{"compound": "In₅SnSb₃Te", "space_group": "P1", "method": "BEEF-vdW", "calculated band gap [eV]": 0.0}
{"compound": "SnSi₆C", "space_group": "Pm", "method": "GFN1-xTB (tight binding)", "lowest optical phonon at the zone centre (negative if imaginary) [cm⁻¹]": 33.99}
{"compound": "Sc₂TiMnAu₈", "space_group": "I4/mmm", "method": "r2SCAN meta-GGA", "volume [Å³ per atom]": 18}
{"compound": "wurtzite MgTe", "space_group": "P6₃mc", "system": "+1.5% biaxial strain in the (0001) plane, other dimensions held", "method": "DFT (PBEsol)", "remark": "without LO-TO splitting", "highest zone-center phonon [cm⁻¹]": 250}
{"compound": "InAl₃PSb₃", "space_group": "R3m", "method": "SCAN", "remark": "doubtful: it includes the strain energy of another functional's geometry", "formation energy [eV per atom]": -0.3}
{"compound": "TaNbSi₃As", "space_group": "Cm", "method": "DFT (PBEsol)", "density of states within about 0.2 eV of the Fermi level [states/eV per atom]": 0.582}
{"compound": "LaAgPdIn", "space_group": "R3m", "method": "r2SCAN meta-GGA", "resistivity times mean free path, ρλ (in the basal plane) [10⁻¹⁶ Ω m²]": 10.65, "resistivity times mean free path, ρλ (along c) [10⁻¹⁶ Ω m²]": 21.97}
{"compound": "VIrO4", "space_group": "Cmmm", "method": "r2SCAN meta-GGA", "density of states within about 0.2 eV of the Fermi level [states/eV per atom]": 0.507, "spin polarisation near the Fermi level [%]": 38.24, "largest spin moment on one atom [μB]": 0.865}
{"compound": "ScRhH₆", "space_group": "R-3m", "method": "revTPSS", "formation energy [eV per atom]": -0.2}
{"compound": "Zn₃CdO₂Se₂", "space_group": "C2", "method": "r2SCAN meta-GGA", "volume [Å³ per atom]": 18}
{"compound": "RhCu₂Ga", "space_group": "P4/mmm", "method": "DFT (PBEsol)", "elastic constant C13 [GPa]": 139.4, "elastic constant C33 [GPa]": 260.4, "elastic constant C44 [GPa]": 99.72, "Drude plasma energy (mean over directions) [eV]": 4.896, "Drude plasma energy (in the basal plane) [eV]": 5.490, "Drude plasma energy (along c) [eV]": 3.410}
{"compound": "Y₃GaO₆", "space_group": "Cmc2₁", "system": "at 8 GPa", "method": "DFT (PBEsol)", "lowest optical phonon at the zone centre (negative if imaginary) [cm⁻¹]": 93.58}
{"compound": "YPd2Ge2", "space_group": "I4/mmm", "method": "GAM", "volume [Å³ per atom]": 19}
{"compound": "YNbO₄", "space_group": "I4₁/amd", "method": "HSE06 hybrid DFT", "calculated smallest direct gap [eV]": 5.650, "measured": "YNbO4 (C2/c): band gap 4.1 eV (powder, absorption edge and luminescence excitation)"}
{"compound": "Pt2Mo-type VNi2", "space_group": "Immm", "system": "-2.4% biaxial strain in the (001) plane", "method": "r²SCAN-L", "density of states within about 0.2 eV of the Fermi level [states/eV per atom]": 0.795, "mean Fermi velocity [10⁵ m/s]": 3.661}
{"compound": "V₂Ni", "space_group": "Fmmm", "method": "HSE06 hybrid DFT", "volume [Å³ per atom]": 12}